DFT results

[r2SCAN] orthorhombic PtMo (Pmma, no. 51), +0.5% uniaxial strain along [100]: lattice constant a = 4.498 Å, lattice constant b = 2.727 Å, lattice constant c = 4.947 Å, density = 15.93 g/cm³, mean distance to the nearest neighbour = 2.727 Å, shortest distance from Pt to its first shell of neighbours = 2.727 Å [observed: PtMo (Pmma): a = 4.475, b = 2.729, c = 4.914 Å (on the paper's own axes); unstrained PtMo (phase not stated): density = 15.7 g/cm³ (approximate)]
[r2SCAN] tetragonal Zn6Cu4PdNi (I4/mmm, no. 139) (remark: doubtful: the k-mesh, or the interpolation on it, may be too coarse): lattice constant a = 4.045 Å, lattice constant c = 18.46 Å
[PBEsol] CuAsSe4 (C2/m): lattice constant a = 11.53 Å, lattice constant b = 3.752 Å, lattice constant c = 6.435 Å, density = 6.517 g/cm³, mean distance to the nearest neighbour = 2.527 Å, β of the conventional cell = 123.7 °
[HSE06] orthorhombic Zn3STe2 (C222, no. 21), -2.25% biaxial strain in the (001) plane: lattice constant a = 4.148 Å, lattice constant b = 6.865 Å, lattice constant c = 9.541 Å, density = 5.909 g/cm³, mean distance to the nearest neighbour = 2.537 Å, shortest distance from S to its first shell of neighbours = 2.440 Å
[r2SCAN] rhombohedral Pb5STe4 (R-3m, no. 166): lattice constant a = 4.542 Å, lattice constant c = 55.55 Å, density = 7.924 g/cm³, mean distance to the nearest neighbour = 3.190 Å, shortest distance from S to its first shell of neighbours = 3.050 Å, longest distance from S to its first shell of neighbours = 3.050 Å
[PBEsol] tetragonal ZnFe (P4/mmm, no. 123): lattice constant a = 2.531 Å, lattice constant c = 3.778 Å, density = 8.321 g/cm³, mean distance to the nearest neighbour = 2.531 Å
[r2SCAN] orthorhombic In9Au3SrBa2 (Fmm2, no. 42): lattice constant a = 6.729 Å, lattice constant b = 20.13 Å, lattice constant c = 12.14 Å, density = 8.025 g/cm³, mean distance to the nearest neighbour = 2.935 Å
[r2SCAN] orthorhombic chromium monoboride: lattice constant a = 2.904 Å, lattice constant b = 7.794 Å, lattice constant c = 2.901 Å, density = 6.352 g/cm³, mean distance to the nearest neighbour = 1.958 Å, shortest distance from B to its first shell of neighbours = 1.770 Å [observed: a = 2.969, b = 7.858, c = 2.932 Å (diffraction, on the paper's own axes), density = 6.1 g/cm³ (288 K)]
[PBEsol] BaCu3O4 (Cmmm): lattice constant a = 5.477 Å, lattice constant b = 10.96 Å, lattice constant c = 3.924 Å, density = 5.526 g/cm³, mean distance to the nearest neighbour = 2.023 Å [observed: a = 5.5, b = 10.98, c = 3.92 Å (diffraction, on the paper's own axes)]
[HSE06] tetragonal AgYBa2O4 (P4/mmm, no. 123), at 10 GPa: lattice constant a = 4.175 Å, lattice constant c = 8.340 Å, density = 6.115 g/cm³, mean distance to the nearest neighbour = 2.212 Å, shortest distance from O to its first shell of neighbours = 1.947 Å, longest distance from O to its first shell of neighbours = 2.088 Å
[r2SCAN] rhombohedral Hg3MgS2Se2 (R3m, no. 160), -1% biaxial strain in the (0001) plane: lattice constant a = 4.210 Å, lattice constant c = 41.71 Å, density = 6.599 g/cm³, mean distance to the nearest neighbour = 2.555 Å, shortest distance from Hg to its first shell of neighbours = 2.562 Å, longest distance from Hg to its first shell of neighbours = 2.674 Å
[PBEsol] tetragonal NiCoFe2 (P4/mmm, no. 123), -3% biaxial strain in the (110) plane: lattice constant a = 2.864 Å, lattice constant c = 5.147 Å, density = 9.031 g/cm³, mean distance to the nearest neighbour = 2.355 Å, shortest distance from Fe to its first shell of neighbours = 2.354 Å, longest distance from Fe to its first shell of neighbours = 2.864 Å
[HSE06+D3] orthorhombic C2H6Cl5SeTa (Cmc21, no. 36), -1% biaxial strain in the (001) plane: lattice constant a = 8.087 Å, lattice constant b = 11.98 Å, lattice constant c = 11.06 Å, density = 2.897 g/cm³, mean distance to the nearest neighbour = 1.632 Å, shortest distance from Cl to its first shell of neighbours = 2.287 Å
[r2SCAN+rVV10] TaTiPtSe6 (Cm), at 1 GPa: lattice constant a = 13.37 Å, lattice constant b = 3.581 Å, lattice constant c = 8.609 Å, density = 7.547 g/cm³, mean distance to the nearest neighbour = 2.517 Å, shortest distance from Ti to its first shell of neighbours = 2.520 Å
[r2SCAN] orthorhombic Pb2IrCa (Cmcm, no. 63), -1% biaxial strain in the (001) plane: lattice constant a = 4.340 Å, lattice constant b = 10.95 Å, lattice constant c = 8.117 Å, density = 11.14 g/cm³, mean distance to the nearest neighbour = 2.901 Å, shortest distance from Ir to its first shell of neighbours = 2.835 Å
[r2SCAN] WMn2Ge (P4/mmm): lattice constant a = 2.976 Å, lattice constant c = 5.678 Å, density = 12.10 g/cm³, mean distance to the nearest neighbour = 2.533 Å, shortest distance from Mn to its first shell of neighbours = 2.528 Å, longest distance from Mn to its first shell of neighbours = 2.976 Å
[HSE06] rhombohedral HgPtF6 (R-3, no. 148), +1.6% uniaxial strain along [0001]: lattice constant a = 5.252 Å, lattice constant c = 15.09 Å, density = 7.043 g/cm³, mean distance to the nearest neighbour = 1.987 Å, shortest distance from F to its first shell of neighbours = 1.939 Å, longest distance from F to its first shell of neighbours = 1.939 Å [observed: unstrained HgPtF6 (LiSbF6 type, R-3): a = 5.13, c = 14.81 Å (powder), density = 7.55 g/cm³ (powder)]
[r2SCAN+rVV10] monoclinic ZrHf4STe9 (Cm, no. 8): lattice constant a = 24.51 Å, lattice constant b = 3.938 Å, lattice constant c = 9.609 Å, density = 7.266 g/cm³, mean distance to the nearest neighbour = 2.810 Å, β of the conventional cell = 101.9 °
[HSE06+D3] monoclinic C4H8N2O3 (P21, no. 4), at 2 GPa: lattice constant a = 4.956 Å, lattice constant b = 6.400 Å, lattice constant c = 7.907 Å, density = 1.753 g/cm³, mean distance to the nearest neighbour = 1.111 Å, shortest distance from O to its first shell of neighbours = 1.244 Å [observed: C4H8N2O3 (P21): a = 5.062, b = 6.7, c = 8.054 Å (single crystal, 90 K, single-crystal X-ray diffraction, on the paper's own axes)]
[HSE06] trigonal AgLi2F3 (P-3m1, no. 164), at 6 GPa: lattice constant a = 2.873 Å, lattice constant c = 7.942 Å, density = 5.227 g/cm³, mean distance to the nearest neighbour = 2.057 Å, shortest distance from F to its first shell of neighbours = 1.977 Å, longest distance from F to its first shell of neighbours = 1.998 Å
[HSE06] orthorhombic Ag2GeSSe2 (Cmc21, no. 36), -1.2% biaxial strain in the (001) plane: lattice constant a = 12.30 Å, lattice constant b = 7.158 Å, lattice constant c = 6.643 Å, density = 5.431 g/cm³, mean distance to the nearest neighbour = 2.385 Å, shortest distance from Ag to its first shell of neighbours = 2.565 Å
[r2SCAN+rVV10] monoclinic CrIBr2 (C2, no. 5), spins ferromagnetic: lattice constant a = 6.571 Å, lattice constant b = 11.19 Å, lattice constant c = 6.726 Å, density = 4.738 g/cm³, mean distance to the nearest neighbour = 2.561 Å, β of the conventional cell = 106.2 °
[HSE06] rhombohedral FeLa2LiO6 (R-3, no. 148), +0.75% uniaxial strain along [0001] (remark: not the ground state): lattice constant a = 5.437 Å, lattice constant c = 13.15 Å, density = 6.460 g/cm³, mean distance to the nearest neighbour = 1.975 Å, shortest distance from O to its first shell of neighbours = 1.832 Å, longest distance from O to its first shell of neighbours = 2.037 Å
[HSE06+D3] beta-TeO2 (Pbca), -0.8% uniaxial strain along [001]: lattice constant a = 5.478 Å, lattice constant b = 5.593 Å, lattice constant c = 12.25 Å, density = 5.649 g/cm³, mean distance to the nearest neighbour = 1.892 Å, shortest distance from O to its first shell of neighbours = 1.889 Å [observed: TeO2 (Pbca): a = 5.464, b = 5.607, c = 12.035 Å (diffraction, on the paper's own axes); unstrained TeO2 (tellurite, orthorhombic, Pbca): density = 5.7514 g/cm³ (X-ray)]